We ran r2SCAN+rVV10 on PbLu2Te4 (C2/m) and found that its cell volume per atom is 34.1 A^3/atom. When BiAgP2Se6 (R-3) is calculated with r2SCAN+rVV10, the cell volume per atom is 25.7 A^3/atom. In the lab, it shows a volume of 25.30 Å³/atom (293 K, diffraction). We ran PBE on PdMgF6 (R-3) and found that its bulk modulus is 30 GPa. We ran r²SCAN on Li2CuBN2 (P-3m1) and found that its cell volume per atom is 11.7 A^3/atom. When Ba2OIBr (Ima2) is calculated with r2SCAN+rVV10, the enthalpy of formation is -2.62 eV atom⁻¹. When Mn2KCl6 (I-42m) is calculated with r2SCAN+U, the enthalpy of formation is -1.57 eV atom⁻¹. When Mn5Mg3O12 (P1) is calculated with PBE, the ferromagnetic stabilization energy relative to the lowest competing magnetic order is -75 meV per magnetic atom. When SrCs2I6 (P4/mnc) is calculated with PBE, the enthalpy of formation is -1.10 eV atom⁻¹. When FeAcO2 (R-3m) is calculated with r2SCAN+U, the magnetic moment is 0.00 μ_B/atom. When Fe2MgSiO6 (P-1) is calculated with PBE, the cell volume per atom is 10.8 A^3/atom. When OsFe2Na5O8 (P-1) is calculated with r²SCAN, the maximum local moment m_max is 3.83 μB and the magnetic polarization J is 0.47 T. When SnCdTl2Te4 (I-42m) is calculated with PBE, the cell volume per atom is 34.5 A^3/atom. In the lab, it shows a volume of 32.02 Å³/atom (175 K, diffraction). When HfK2S3 (Fddd) is calculated with r²SCAN, the cell volume per atom is 24.6 A^3/atom. When Hf2(CN2)N2 (P-3m1) is calculated with PBE, the ρ is 8.05 g cm⁻³, the formation energy with respect to competing phases is -17 meV atom⁻¹ and the cohesive energy (E_coh) is 7.04 eV atom⁻¹. We ran HSE06 on Al3Co5O12 (Pc) and found that its bulk modulus calculated with the HSE06 hybrid functional is 274 GPa, its shear modulus (HSE06) is 174 GPa and its HSE06 Young's modulus is 431 GPa. When Pd7Ga2 (P-1) is calculated with PBE, the magnetic moment is 0.00 μ_B/atom.